Calculated properties

We ran r2SCAN on SnSi5C4Ge2 [P3m1, trigonal] and found that its average volume per atom is 14 Å^3/atom.
When TiMo3Ge8 [Pm] (-1% uniaxial strain along [100]) is calculated with PET-OMAD-S (machine-learned potential), the strain energy E_s is 0.991 meV/atom and the stress along the uniaxial loading direction (positive for tension) is -2.029 GPa.
We ran LDA on AgInCuSn [Pm, monoclinic] (-2% uniaxial strain along [001]) and found that its DOS near E_F (about ±0.2 eV) is 0.345 states/eV per atom.
We ran PBE on InAlPSb [Pmm2, orthorhombic] (on the lattice of InGaPSb) (remark: without LO-TO splitting) and found that its top zone-centre optical mode is 343 cm^-1.
When Ta2WMoS8 [Pmm2, orthorhombic] is calculated with r2SCAN+D3(BJ), the heat of formation is -1.1 eV atom⁻¹.
When cubic Laves phase ScIr2 (+1.6% biaxial strain in the (110) plane) is calculated with PBE, the D_calc is 13.77 g/cm³, the mean nearest-neighbour (NN) spacing is 2.760 Å, the d_min(Ir–first shell) is 2.586 Å, the distance from Ir to its farthest first-shell neighbor is 2.660 Å and the lattice strain perpendicular to the (110) planes is -1.228 %.
When TiW2NbSi4 [Pmm2, orthorhombic] is calculated with r2SCAN, the unit-cell parameter a is 3.120 Å, the unit-cell edge length b is 7.944 Å, the c lattice constant is 4.817 Å, the D_calc is 8.635 g/cm³, the mean nearest-neighbour (NN) spacing is 2.592 Å and the d_min(W–first shell) is 2.565 Å.
When CoNiSi2 [Pmm2, orthorhombic] (+4.5% shear strain between [001] and [010]) is calculated with PBEsol, the DOS near E_F (about ±0.2 eV) is 0.416 states/eV per atom, the mean Fermi speed is 3.597 10⁵ m/s, the spin polarization near the Fermi level is -24.39 % and the largest local magnetic moment (spin contribution) is 0.277 μ_B.
We ran r2SCAN on Cs2K3AgO2Te [P-4m2, tetragonal] and found that its D_calc is 3.505 g/cm³, its mean nearest-neighbour (NN) spacing is 2.659 Å, its unit-cell parameter a is 5.756 Å, its c lattice constant is 9.302 Å and its avg. NN distance at the Ag site (2 neighbors) is 2.017 Å.
We ran PBEsol on ilmenite-type MnGeO3 [R-3, rhombohedral] (-1% uniaxial strain along [0001]) and found that its largest local magnetic moment (spin contribution) is 4.279 μ_B, its strain energy E_s is 0.690 meV/atom and its stress along the uniaxial loading direction (positive for tension) is -1.910 GPa. In experiments on MnGeO3 (R-3), the ordered moment is 4.6 μB (for Mn, at 4.2 K, by neutron diffraction, on a powder).
We ran r2SCAN on CuAu-ordered GaAlN2 [P-4m2, tetragonal] and found that its total energy with respect to the R3m structure is -4.19 meV/atom.
We ran PET-OMat-S+D3(BJ) (machine-learned potential) on Al2SeS [P-6m2, hexagonal] and found that its average volume per atom is 23 Å^3/atom.
When spinel MgCr2O4 is calculated with PBEsol (remark: not the ground state), the D_calc is 4.404 g/cm³, the mean nearest-neighbour (NN) spacing is 1.982 Å, the unit-cell parameter a is 8.340 Å and the avg. NN distance at the Cr site (6 neighbors) is 1.990 Å. In experiments on MgCr2O4 (Fd-3m), the density is 4.41 g/cm³ (spinel, X-ray density) and a = 8.333 Å (picrochromite, spinel, 299 K, X-ray diffraction).
We ran LDA on WTiSi [Cmcm] and found that its theoretical band gap E_g is 0.0 eV.
When InGa2AlO6 [Cm, monoclinic] (+3% uniaxial strain along [010]) is calculated with PBE (remark: doubtful: it includes the strain energy of another functional's geometry), the strain energy E_s is 1.668 meV/atom.
We ran GFN1-xTB (tight binding) on SiGe [Ama2] (-1.6% uniaxial strain along [100]) (remark: without LO-TO splitting) and found that its top zone-centre optical mode is 441 cm^-1. Experiment gives Si0.5Ge0.5 (diamond-type random alloy, Fd-3m) a highest zone-centre phonon of 490 cm⁻¹ (film, 300 K, Raman scattering).
When tetragonal BaTiO3 [P4mm, tetragonal] is calculated with HSE06, the theoretical band gap E_g is 3.3 eV. In experiments on it, the band gap is 3.3 eV (n-type).
When Be3Cd2Zn2S7 [R3m, rhombohedral] is calculated with PBEsol, the average volume per atom is 18 Å^3/atom.
We ran LDA on SeF4 [P212121] and found that its theoretical band gap E_g is 4.0 eV.
When a sheet of Ge2SSe (+2% uniaxial strain along a shortest lattice vector) is calculated with HSE06, the IP is 4.7 eV.
When a sheet of VSnSe4 (+0.5% uniaxial strain in its plane, at right angles to a shortest lattice vector) is calculated with PBEsol, the in-plane lateral strain is -0.111 %.
We ran r2SCAN on K2Zn6O7 [P4_2/mnm, tetragonal] (-1.6% biaxial strain in the (001) plane) (remark: doubtful) and found that its harmonic mean of the directional hole effective masses is 1.440 m₀.
When CdZnSiO4 [Imma, orthorhombic] is calculated with MACE-MPA-0 (machine-learned potential), the average volume per atom is 11 Å^3/atom.
We ran GW (G₀W₀@PBE) on wurtzite BeO [P6_3mc, hexagonal] and found that its theoretical lowest direct band-gap energy E_dir is 10.38 eV. As measured, it has a band gap of 10.6 eV.
We ran TPSS on Ba2RuTaO6 [Fm-3m, cubic] and found that its DOS near E_F (about ±0.2 eV) is 0.324 states/eV per atom, its spin polarization near the Fermi level is -91.54 % and its largest local magnetic moment (spin contribution) is 0.750 μ_B.
When MoCrO6 [Amm2, orthorhombic] (+3.6% biaxial strain in the (001) plane) is calculated with PBE0, the theoretical lowest direct band-gap energy E_dir is 3.858 eV.
We ran PW91 on Ag5CuGe2 [Pmm2] and found that its heat of formation is 0.1 eV atom⁻¹.
We ran PBE on MgPbGe2N4 [Cm, monoclinic] (at 4 GPa) (remark: doubtful) and found that its harmonic mean of the directional hole effective masses is 0.709 m₀.
We ran PET-OMat-S (machine-learned potential) on HfZrSnGeO8 [Pm, monoclinic] (-1.5% uniaxial strain along [001]) and found that its average volume per atom is 12 Å^3/atom.
When Pt2AgCu5 [Cmmm, orthorhombic] (-1.5% biaxial strain in the (010) plane) is calculated with PBE (remark: doubtful), the DOS near E_F (about ±0.2 eV) is 0.367 states/eV per atom.
When Ga [I-43d, cubic] is calculated with PBEsol, the DOS near E_F (about ±0.2 eV) is 0.396 states/eV per atom.
When AlN (on the lattice of GaN) is calculated with PBE, the wavenumber of the lowest-lying optical phonon at the Brillouin zone centre (negative if imaginary) is 233.7 cm^-1, the mean electronic dielectric constant ε_∞ is 4.796, the long-wavelength refractive index n_∞ averaged over polarisation directions is 2.190 and the birefringence Δn (n_e − n_o) is 0.059. Experimentally, unstrained AlN (P63mc) has an electronic permittivity of 4.6 and a refractive index of 2.15 (infrared).